First-principles data

Crystal; Space group; System; Functional; Remark; Result; experiment
cubic LiGa; Fd-3m, #227; -; DFT (r2SCAN); -; "polarization-averaged intraband plasma energy 1.923 eV; direction-averaged ρλ 83.32 10⁻¹⁶ Ω m²"; -
D022 NbPd3; I4/mmm; +3.6% shear strain between [001] and [110]; DFT (r2SCAN); doubtful: the differences between the cells may be largely numerical noise or rounding; "polarization-averaged intraband plasma energy 4.472 eV; direction-averaged ρλ 13.64 10⁻¹⁶ Ω m²"; -
CsCl-type IrAl; -; biaxial ε_∥ = -0.5%, (001) plane; DFT-PBE; -; "polarization-averaged intraband plasma energy 4.340 eV; in-plane Drude plasma frequency 4.269 eV; Drude plasma frequency for light polarized along c 4.479 eV; direction-averaged ρλ 23.59 10⁻¹⁶ Ω m²; bulk resistivity × MFP, basal plane 25.43 10⁻¹⁶ Ω m²; product of resistivity and electron mean free path along the c direction 20.62 10⁻¹⁶ Ω m²"; -
face-centered tetragonal In; -; sheared by +3% between the [001] and [100] axes; DFT (r2SCAN); doubtful: the k-mesh, or the interpolation on it, may be too coarse; "polarization-averaged intraband plasma energy 10.87 eV; direction-averaged ρλ 7.090 10⁻¹⁶ Ω m²"; unstrained In (I4/mmm): plasma energy 10.9 eV (unrestricted Drude plus two-Lorentz fit)
trigonal Pt2Cu3; P-3m1, #164; -; DFT (r2SCAN); -; "polarization-averaged intraband plasma energy 3.902 eV; in-plane Drude plasma frequency 2.959 eV; Drude plasma frequency for light polarized along c 5.307 eV; direction-averaged ρλ 15.99 10⁻¹⁶ Ω m²; bulk resistivity × MFP, basal plane 19.80 10⁻¹⁶ Ω m²; product of resistivity and electron mean free path along the c direction 11.55 10⁻¹⁶ Ω m²"; -
hcp Zn; P63/mmc; -; DFT-PBEsol; -; "polarization-averaged intraband plasma energy 9.219 eV; in-plane Drude plasma frequency 8.444 eV; Drude plasma frequency for light polarized along c 10.60 eV; direction-averaged ρλ 9.153 10⁻¹⁶ Ω m²; bulk resistivity × MFP, basal plane 10.49 10⁻¹⁶ Ω m²; product of resistivity and electron mean free path along the c direction 7.293 10⁻¹⁶ Ω m²"; plasma energy 10 eV
cubic La3ScN; Pm-3m, #221; -; DFT-PBEsol; -; "polarization-averaged intraband plasma energy 4.398 eV; direction-averaged ρλ 10.84 10⁻¹⁶ Ω m²; ν_VRH 0.262; longitudinal sound speed in the polycrystalline material 4.222 km/s; polycrystalline transverse sound velocity 2.398 km/s; Debye temperature from elastic constants 266.8 K"; -
trigonal V2C; P-3m1, #164; -; DFT (r2SCAN); doubtful; "polarization-averaged intraband plasma energy 2.704 eV; in-plane Drude plasma frequency 2.673 eV; Drude plasma frequency for light polarized along c 2.764 eV; direction-averaged ρλ 21.96 10⁻¹⁶ Ω m²; product of resistivity and electron mean free path along the c direction 20.97 10⁻¹⁶ Ω m²"; -
rocksalt TaC; Fm-3m, #225; -; DFT (r2SCAN); -; "polarization-averaged intraband plasma energy 8.440 eV; direction-averaged ρλ 7.005 10⁻¹⁶ Ω m²"; plasma energy 7.9 eV (fit to optical phase data)
NaCl-type ScAs; -; -; DFT-PBE; -; "polarization-averaged intraband plasma energy 2.885 eV; direction-averaged ρλ 42.02 10⁻¹⁶ Ω m²; ν_VRH 0.241; longitudinal sound speed in the polycrystalline material 5.721 km/s; polycrystalline transverse sound velocity 3.342 km/s; Debye temperature from elastic constants 402.2 K"; -
D022 NbAl3; I4/mmm; at 10 GPa; DFT-PBEsol; -; "polarization-averaged intraband plasma energy 1.730 eV; in-plane Drude plasma frequency 1.699 eV; Drude plasma frequency for light polarized along c 1.791 eV; direction-averaged ρλ 81.94 10⁻¹⁶ Ω m²; bulk resistivity × MFP, basal plane 81.68 10⁻¹⁶ Ω m²"; -
tetragonal LaAlGe; I41md, #109; biaxial ε_∥ = +2.4%, (001) plane; DFT-PBEsol; doubtful; "polarization-averaged intraband plasma energy 1.641 eV; Drude plasma frequency for light polarized along c 1.486 eV; direction-averaged ρλ 79.94 10⁻¹⁶ Ω m²; product of resistivity and electron mean free path along the c direction 97.90 10⁻¹⁶ Ω m²"; -
hexagonal LaCuSi; P63/mmc, #194; -; DFT-PBEsol; -; "polarization-averaged intraband plasma energy 2.484 eV; in-plane Drude plasma frequency 2.864 eV; Drude plasma frequency for light polarized along c 1.453 eV; direction-averaged ρλ 33.61 10⁻¹⁶ Ω m²; bulk resistivity × MFP, basal plane 26.84 10⁻¹⁶ Ω m²"; -
cubic TaWMo2; Fm-3m, #225; -; DFT (r2SCAN); -; "polarization-averaged intraband plasma energy 7.427 eV; direction-averaged ρλ 7.871 10⁻¹⁶ Ω m²; ν_VRH 0.306; longitudinal sound speed in the polycrystalline material 5.486 km/s; polycrystalline transverse sound velocity 2.903 km/s; Debye temperature from elastic constants 382.1 K"; -
hexagonal TiB2; -; -; DFT (r2SCAN); doubtful; "polarization-averaged intraband plasma energy 3.659 eV; in-plane Drude plasma frequency 3.738 eV; Drude plasma frequency for light polarized along c 3.495 eV; product of resistivity and electron mean free path along the c direction 28.07 10⁻¹⁶ Ω m²"; -
cubic SrCd; Pm-3m, #221; -; RPBE; doubtful: the differences between the cells may be largely numerical noise or rounding; "polarization-averaged intraband plasma energy 4.935 eV; direction-averaged ρλ 15.06 10⁻¹⁶ Ω m²"; -
A7 Sb; -; biaxial ε_∥ = -1%, (0001) plane; DFT (r2SCAN); -; "polarization-averaged intraband plasma energy 2.186 eV; in-plane Drude plasma frequency 2.417 eV; Drude plasma frequency for light polarized along c 1.630 eV; direction-averaged ρλ 89.03 10⁻¹⁶ Ω m²; bulk resistivity × MFP, basal plane 76.56 10⁻¹⁶ Ω m²; product of resistivity and electron mean free path along the c direction 132.1 10⁻¹⁶ Ω m²"; -
ZrNbMo2; Fm-3m; -; DFT (r2SCAN); -; "polarization-averaged intraband plasma energy 8.063 eV; direction-averaged ρλ 5.356 10⁻¹⁶ Ω m²; ν_VRH 0.417; longitudinal sound speed in the polycrystalline material 5.074 km/s; polycrystalline transverse sound velocity 1.910 km/s; Debye temperature from elastic constants 248.6 K"; -
LuNi2 Laves phase; Fd-3m, #227; -; DFT-PBEsol; -; "polarization-averaged intraband plasma energy 3.252 eV; direction-averaged ρλ 15.55 10⁻¹⁶ Ω m²; ν_VRH 0.313; longitudinal sound speed in the polycrystalline material 4.477 km/s; polycrystalline transverse sound velocity 2.334 km/s; Debye temperature from elastic constants 322.1 K"; LuNi2 (F-43m): Debye temperature 278 K (polycrystal, calorimetric, Cp/T against T² below 4 K)
trigonal Pd2AuCuSn; P3m1, #156; -; DFT-PBEsol; -; "polarization-averaged intraband plasma energy 6.253 eV; in-plane Drude plasma frequency 6.558 eV; Drude plasma frequency for light polarized along c 5.594 eV; direction-averaged ρλ 9.925 10⁻¹⁶ Ω m²; bulk resistivity × MFP, basal plane 9.493 10⁻¹⁶ Ω m²; product of resistivity and electron mean free path along the c direction 10.92 10⁻¹⁶ Ω m²"; -
cubic ScP; Fm-3m, #225; lattice fixed to that of ScAs; DFT-PBEsol; -; "polarization-averaged intraband plasma energy 2.815 eV; direction-averaged ρλ 42.71 10⁻¹⁶ Ω m²; ν_VRH 0.198; longitudinal sound speed in the polycrystalline material 6.761 km/s; polycrystalline transverse sound velocity 4.150 km/s; Debye temperature from elastic constants 504.1 K"; -
cubic Sc3AgN; Pm-3m, #221; -; DFT (r2SCAN); -; "polarization-averaged intraband plasma energy 2.257 eV; direction-averaged ρλ 10.29 10⁻¹⁶ Ω m²; ν_VRH 0.397; longitudinal sound speed in the polycrystalline material 5.436 km/s; polycrystalline transverse sound velocity 2.251 km/s; Debye temperature from elastic constants 293.4 K"; -
CsCl-type RuSi; Pm-3m; -; DFT-PBEsol; -; "polarization-averaged intraband plasma energy 5.781 eV; direction-averaged ρλ 16.80 10⁻¹⁶ Ω m²"; -
cubic RhMg; Pm-3m, #221; lattice fixed to that of RhAl; DFT-PBEsol; -; "polarization-averaged intraband plasma energy 7.647 eV; direction-averaged ρλ 7.146 10⁻¹⁶ Ω m²"; -
HfOs; Pm-3m; -; DFT-PBEsol; -; "polarization-averaged intraband plasma energy 4.513 eV; direction-averaged ρλ 22.39 10⁻¹⁶ Ω m²; ν_VRH 0.279; longitudinal sound speed in the polycrystalline material 4.705 km/s; polycrystalline transverse sound velocity 2.607 km/s; Debye temperature from elastic constants 337.8 K"; -
cubic VH2; Fm-3m, #225; lattice fixed to that of NbH2; DFT (r2SCAN); doubtful; "polarization-averaged intraband plasma energy 4.462 eV; direction-averaged ρλ 9.643 10⁻¹⁶ Ω m²"; -
cubic WV2; Fd-3m, #227; -; DFT-PBEsol; -; "polarization-averaged intraband plasma energy 4.479 eV; direction-averaged ρλ 11.88 10⁻¹⁶ Ω m²; ν_VRH 0.323; longitudinal sound speed in the polycrystalline material 5.797 km/s; polycrystalline transverse sound velocity 2.962 km/s; Debye temperature from elastic constants 411.7 K"; -
cubic CoCuAl2; Fm-3m, #225; lattice fixed to that of RhCuAl2; DFT (r2SCAN); doubtful; "polarization-averaged intraband plasma energy 6.051 eV; direction-averaged ρλ 9.689 10⁻¹⁶ Ω m²"; -
trigonal TiRu3Ta2; P-3m1, #164; -; DFT-PBEsol; -; "polarization-averaged intraband plasma energy 5.091 eV; in-plane Drude plasma frequency 4.969 eV; Drude plasma frequency for light polarized along c 5.326 eV; direction-averaged ρλ 7.495 10⁻¹⁶ Ω m²; bulk resistivity × MFP, basal plane 7.628 10⁻¹⁶ Ω m²; product of resistivity and electron mean free path along the c direction 7.244 10⁻¹⁶ Ω m²"; -
tetragonal YTiSn; P4/nmm, #129; lattice fixed to that of YTiGe; DFT (r2SCAN); -; "polarization-averaged intraband plasma energy 2.748 eV; in-plane Drude plasma frequency 3.102 eV; Drude plasma frequency for light polarized along c 1.846 eV; direction-averaged ρλ 18.27 10⁻¹⁶ Ω m²; bulk resistivity × MFP, basal plane 14.52 10⁻¹⁶ Ω m²; product of resistivity and electron mean free path along the c direction 37.83 10⁻¹⁶ Ω m²"; -
tetragonal TiSb2; I4/mcm, #140; -; DFT-PBEsol; -; "polarization-averaged intraband plasma energy 1.601 eV; in-plane Drude plasma frequency 1.520 eV; Drude plasma frequency for light polarized along c 1.750 eV; direction-averaged ρλ 69.29 10⁻¹⁶ Ω m²; bulk resistivity × MFP, basal plane 83.14 10⁻¹⁶ Ω m²; product of resistivity and electron mean free path along the c direction 51.97 10⁻¹⁶ Ω m²"; -
AgCuIn2; P3m1; -; DFT-PBEsol; -; "polarization-averaged intraband plasma energy 8.107 eV; in-plane Drude plasma frequency 8.260 eV; Drude plasma frequency for light polarized along c 7.791 eV; direction-averaged ρλ 9.021 10⁻¹⁶ Ω m²; bulk resistivity × MFP, basal plane 8.635 10⁻¹⁶ Ω m²; product of resistivity and electron mean free path along the c direction 9.906 10⁻¹⁶ Ω m²"; -